DFT results

Crystal; Space group; experiment; Method; Result
half-Heusler MnPdSb; -; ordered moment 3.95 μB (for Mn, XMCD sum rules); WC+SOC; "average DOS within approximately ±0.2 eV of the Fermi level 0.268 states/eV per atom; mean Fermi velocity ⟨vF⟩ 7.973 10⁵ m/s; maximum site-projected spin moment 3.847 μB"
Ge2InSbTe5; P3m1; -; LDA; average DOS within approximately ±0.2 eV of the Fermi level 0.343 states/eV per atom